Crystal & Space group & Case & measured & Method & Volume per atom [Å^3/atom] \\
\hline
LaTaO4 (lanthanum orthotantalate) & Cmc21 & +1% uniaxial strain along [010] & unstrained LaTaO4 (Cmc21): volume = 13.72 Å³/atom (diffraction) & DFT-PBEsol & 13.6 \\
Fr5HCl4 & I4/m & - & - & DFT-PBEsol & 41.8 \\
ReRh2 & Cmcm & - & - & DFT-HSE06 & 13.6 \\
PbZn4S3Se2 & C2/m & - & - & DFT-r2SCAN & 19.9 \\
AuCrS2 & R-3m & +1% biaxial strain in the (10-10) plane & unstrained AuCrS2 (R3m): volume = 18.78 Å³/atom (diffraction) & DFT-HSE06 & 19.6 \\
ordered Sc0.25Al0.75N & R3m & -0.75% biaxial strain in the (0001) plane & - & PET-MAD-S 1.6 (machine-learned potential) & 11.3 \\
Sc3Li2Zn & P4/mmm & - & - & DFT-PBEsol & 19.6 \\
NbIrNiAl intermetallic & F-43m & - & - & DFT-r2SCAN & 14.3 \\
delafossite ScCuO2 & R-3m & - & volume = 12.75 Å³/atom (diffraction) & PET-OMat-S (machine-learned potential) & 13.1 \\
HfRh2Zn intermetallic & Fm-3m & - & - & SCAN+rVV10 & 14.7 \\
Pt2AuCu intermetallic & P4/mmm & - & - & r2SCAN-L & 15.4 \\
Zr4B2SbS & P-6m2 & - & - & DFT-PBEsol & 17.2 \\
YHfIn2 intermetallic & P4/mmm & - & - & DFT-r2SCAN & 23.9 \\
rutile germanium(IV) oxide & - & - & volume = 9.20 Å³/atom (diffraction) & DFT-PBEsol & 9.4 \\
PbCl2 (plumbous chloride) & P21/m & - & PbCl2 (Pnma): volume = 25.91 Å³/atom (diffraction) & SevenNet-l3i5 (machine-learned potential) & 30.8 \\
Rh4Co & I4/m & - & - & MACE-MPA-0 (machine-learned potential) & 13.7 \\
Ag2LiAsTe4 & I-4 & - & - & HISS+SOC & 30.9 \\
Hf2TiAl intermetallic & P4/mmm & - & - & SCAN & 18.5 \\
MgZrIrCo intermetallic & F-43m & - & - & DFT-PBEsol & 15.2 \\
ordered In0.75Ga0.25P0.5Sb0.5 & R3m & +1.2% biaxial strain in the (0001) plane & - & DFT-HSE06 & 29.2 \\
Tl2CdSnTe4 & I-42m & - & - & PET-OMat-S (machine-learned potential) & 43.9 \\
Pb4SnS5 & I4/mmm & - & - & PET-OMAD-S (machine-learned potential) & 25.3 \\
MgTi2W intermetallic & P4/mmm & - & - & optB88-vdW & 17.6 \\
Li5Cl4F & R-3m & - & - & vdW-DF2 & 15.6 \\